We ran PET-OMat-S (machine-learned potential) on orthorhombic Cd₂ZnSeTe₂ (space group Imm2) (+4.5% shear deformation between [010] and [001]) and found that its strain energy E_s is 4.235 meV per atom and its τ_shear is 0.945 GPa.
We ran MACE-MPA-0 (machine-learned potential) on rhombohedral LaCeH₆ (space group R-3m) and found that its modulus of rigidity (Hill average) is 45.18 GPa, its VRH Young's modulus is 113.5 GPa, its elastic stiffness c11 is 164.7 GPa, its elastic stiffness c12 is 41.58 GPa, its elastic stiffness c13 is 22.72 GPa and its elastic stiffness c33 is 192.8 GPa.
When orthorhombic HfZrSi₂ (space group Pmc2₁) (+1.2% shear deformation between [001] and [010]) is calculated with PBE, the DOS within ~0.2 eV of E_F is 0.254 states/eV per atom, the strain energy E_s is 0.756 meV per atom and the τ_shear is 1.151 GPa.
We ran PBE+D3(BJ) on strontiofluorite (SrF₂) (under biaxial strain of -1.6% in the (110) plane) and found that its reciprocal of the direction-averaged inverse hole effective mass is 2.086 m_0, its strain energy E_s is 3.386 meV per atom and its half-trace of the in-plane stress tensor (compression negative) is -2.150 GPa.
When monoclinic GeSi₂N₄ (space group Pm) (-3% strain along [001], no Poisson relaxation) is calculated with GFN1-xTB (tight binding), the reciprocal of the direction-averaged inverse hole effective mass is 1.997 m_0, the strain energy E_s is 9.024 meV per atom and the σ_uniaxial (tensile > 0) is -8.208 GPa.
We ran MACE-MPA-0 (machine-learned potential) on cubic MgZnIn₄O₈ (space group F-43m) and found that its aggregate compressional wave velocity V_P is 5.782 km s⁻¹, its polycrystalline transverse sound velocity is 3.014 km s⁻¹ and its Debye temperature from elastic wave velocities is 425.0 K.
Measurements on unstrained Mo3InSe3 (Tl2Mo6Se6 type, P63/m) find a = 8.835, c = 4.492 Å (single crystal, X-ray diffraction). We ran PBE on hexagonal Mo₃InSe₃ (space group P6₃/m) (-1.5% strain applied along the [11-20] axis) and found that its unit-cell parameter c is 4.517 Å, its mass density is 6.633 g/cc, its nearest-neighbor distance averaged over all atoms is 2.734 Å, its minimum first-shell coordination distance d_min of Se is 2.618 Å, its maximum first-shell bond length around selenium is 2.712 Å and its avg. transverse strain ε_T is 0.431 %.
We ran vdW-DF-C09 on monoclinic HfTa₂Nb₄N₇ (space group Cm) (under biaxial strain of +0.5% in the (001) plane) and found that its DOS within ~0.4 eV of E_F is 0.367 states/eV per atom.
When Cd3ZnS4 (space group P-43m) (at 3 GPa) is calculated with LDA, the lattice constant a is 5.582 Å, the mass density is 5.068 g/cc, the nearest-neighbor distance averaged over all atoms is 2.352 Å, the minimum first-shell coordination distance d_min of S is 2.284 Å, the maximum first-shell bond length around sulfur is 2.465 Å and the dilatation ΔV/V is -3.727 %.
We ran r²SCAN on Mg2GeSiO6 (space group Cc) (+2.4% uniaxial strain along [010]) and found that its reciprocal of the direction-averaged inverse hole effective mass is 3.944 m_0, its strain energy E_s is 2.065 meV per atom and its σ_uniaxial (tensile > 0) is 2.624 GPa.
We ran PBEsol on rhombohedral CuNiSeTe (space group R3m) (at 8 gigapascals) and found that its volume per atom is 16.0 Å^3/atom.
When tetragonal CaSrHf₂O₆ (space group P4/mmm) is calculated with PBEsol, the volume per atom is 13.8 Å^3/atom.
In the lab, unstrained ZnIn2Se4 (thiogallate, I-4) shows a smallest direct gap of 1.82 eV (300 K, optical). When ZnIn2Se4 (space group I-4) (+1.5% biaxial strain in the (001) plane) is calculated with HSE06, the calculated smallest valence-to-conduction band gap at the same k-point is 1.945 eV.
When hexagonal Ti₃Co₃GeSi₂ (space group P-6) is calculated with MACE-MPA-0 (machine-learned potential) (remark: without LO-TO splitting), the maximum zone-center phonon frequency (no LO-TO splitting) is 410 cm^-1.
We ran HSE06 on a sheet of HfS2 (+1.5% uniaxial strain in its plane, at right angles to a shortest lattice vector) and found that its electron affinity is 4.88 eV.
We ran GFN1-xTB (tight binding) on Ga5As4Sb (space group Cm) (+3% uniaxial strain along [010]) and found that its strain energy E_s is 4.708 meV per atom and its σ_uniaxial (tensile > 0) is 1.959 GPa.
When rhombohedral Hf₅C₄N (space group R-3m) (under biaxial strain of +1.2% in the (0001) plane) is calculated with PBEsol, the volume per atom is 12.3 Å^3/atom.
When monoclinic PtCo₂NiSi₄ (space group Pm) is calculated with PBE, the mass density is 7.863 g/cc, the nearest-neighbor distance averaged over all atoms is 2.302 Å, the lattice constant a is 5.214 Å, the b is 3.356 Å, the unit-cell parameter c is 5.841 Å and the interaxial angle β in the conventional cell is 90.57 °.
Experimentally, Cd0.2Zn0.8Se (alloy, zincblende, F-43m) has a band gap of 2.37 eV (film, 300 K, spectroscopic ellipsometry). We ran HSEsol on tetragonal CdZn₄Se₅ (space group I-4m2) and found that its calculated smallest valence-to-conduction band gap at the same k-point is 1.873 eV.
We ran PBE on monoclinic HfNbV₂O₈ (space group P2) (ferromagnetically ordered) and found that its DOS within ~0.4 eV of E_F is 0.442 states/eV per atom, its spin polarization near the Fermi level is 98.24 % and its largest atomic spin magnetic moment is 1.225 μ_B.
We ran PBEsol on monoclinic CoNi₃Ge₂Si₂ (space group Pm) and found that its minimum first-shell coordination distance d_min of Co is 2.276 Å and its maximum first-shell bond length around cobalt is 2.823 Å.
When trigonal In₃NPAs (space group P3m1) (+1.5% strain applied along the [0001] axis) is calculated with PBE, the volume per atom is 23.9 Å^3/atom.
We ran r²SCAN on rutile FeF₂ and found that its calculated smallest valence-to-conduction band gap at the same k-point is 1.223 eV.
When rhombohedral Y₄InN₅ (space group R-3m) is calculated with PBEsol (remark: doubtful), the average electronic part of the relative permittivity is 10.29 and the mean long-wavelength refractive index is 3.208.